Computed values

CaP₄ [P2₁/c, no. 14] by HSE -> calculated direct gap Eg,dir 1.718 eV, hole conductivity effective mass (directional harmonic mean) 0.593 m₀
ZnHgS₂ [Pna2₁, no. 33] by HSE12s -> calculated direct gap Eg,dir 1.835 eV
CaCO₃(001) surface [P1̄, no. 2], film 18.7 angstroms in thickness by HSE -> calculated direct gap Eg,dir 6.244 eV
Ba2InO3F [P4/nmm] by HSE -> calculated direct gap Eg,dir 4.465 eV
MgCN₂(110) surface [I4̄2d, no. 122], film 12.6 angstroms in thickness by r²SCAN (remark: doubtful: the cells may differ in a second way, such as a distortion that only some of them made, so their differences needn't come from the stated change) -> calculated direct gap Eg,dir 4.652 eV
PbSr₄Se₅(100) surface [I4/m, no. 87], film 4.9 angstroms in thickness by r2SCAN+rVV10 -> calculated direct gap Eg,dir 1.172 eV
Sb2SSe2 [R-3m], sheet, 2 layers by HSEsol -> calculated direct gap Eg,dir 0.685 eV; vs observed: Sb2SSe2 (alloy, Pnma): band gap = 1.25 eV (nanostructure, optical absorption)
Ru₃V₂Ge₂(112̄0) surface [R3m, no. 160], film 8.3 angstroms in thickness by HISS (remark: doubtful) -> calculated direct gap Eg,dir 0.322 eV
GaLaSe₂(001) surface [Cmcm, no. 63], film 8.4 angstroms in thickness by HSE (remark: doubtful: the gap is so narrow that the bands may be crossed or inverted) -> calculated direct gap Eg,dir 0.127 eV
SrSiAs₂(110) surface [I4̄2d, no. 122], film 10.1 angstroms in thickness by N12-SX -> calculated direct gap Eg,dir 2.078 eV
NiRb₂H₄(100) surface [I4/mmm, no. 139], film 5.9 angstroms in thickness by HSE -> calculated direct gap Eg,dir 3.171 eV
InK₄Br₅(001) surface [I4/m, no. 87], film 13.1 angstroms in thickness by HISS -> calculated direct gap Eg,dir 4.566 eV
trigonal InNa₃Cl₆ [P3̄1c, no. 163] by GW (G0W0@PBE) -> calculated direct gap Eg,dir 6.618 eV
HfSeH₂ [R3̄m, no. 166], two-dimensional crystal, layer count 2 by HSE06+D3 -> calculated direct gap Eg,dir 1.606 eV, hole conductivity effective mass (directional harmonic mean) 0.440 m₀
BSe [R3̄m, no. 166] by HSE06+D3(BJ) -> calculated direct gap Eg,dir 4.009 eV, 50th-percentile optical transition energy 7.223 eV
Ge₂HfTiO₆(112̄0) surface [R3m, no. 160], film 8.4 angstroms in thickness by HISS -> calculated direct gap Eg,dir 2.588 eV
CaTiN2 [Pmmn], (100) surface, 9.0 Å film by GGA-PBEsol -> calculated direct gap Eg,dir 1.338 eV
Ag₂SrTe₂(112̄0) surface [P3̄m1, no. 164], film 6.9 angstroms in thickness by r²SCAN -> calculated direct gap Eg,dir 1.700 eV
BaI₄ [P1̄, no. 2] by HLE17 -> calculated direct gap Eg,dir 1.747 eV
KIBr₂ [R3̄m, no. 166] by N12 -> calculated direct gap Eg,dir 2.003 eV
W₂K₂O₇(010) surface [P2₁/c, no. 14], film 13.7 angstroms in thickness by HSE12s -> calculated direct gap Eg,dir 4.596 eV
InAlPSb [Cc] by PBEsol+D3(BJ) -> calculated direct gap Eg,dir 0.914 eV
SnSe₂ [R3̄m, no. 166], two-dimensional crystal, layer count 2 by HSE06+D3 -> calculated direct gap Eg,dir 1.696 eV; vs observed: bulk SnSe2 (CdI2 type (C6), P-3m1): smallest direct gap = 1.62 eV (direct transition, optical absorption)
YKFr₂Br₆(110) surface [Fm3̄m, no. 225], film 16.5 angstroms in thickness by r²SCAN -> calculated direct gap Eg,dir 4.627 eV